First-principles data

Calculations on tetragonal TaPtAl2 [I4/mmm] with PET-OMat-S (machine-learned potential) (remark: without LO-TO splitting) yield a top zone-centre optical mode of 315 1/cm.
When TlAlF4 (I4/mcm) is measured, the volume is 14.11 Å³/atom (diffraction). With LDA, we obtain for TlAlF4 [I4/mcm] a cell volume per atom of 12.9 Å³/atom.
With HSE06@PBE, we obtain for tetragonal HfSnSi2O8 [I-4m2] (under biaxial strain of +3% in the (110) plane) a calculated direct band gap of 3.966 eV.
Calculations on trigonal Ba2SrSn3O9 [P-3m1] with MACE-MPA-0 (machine-learned potential) yield a minimum optical phonon frequency ω_min at the Γ point (imaginary modes negative) of -92.25 1/cm.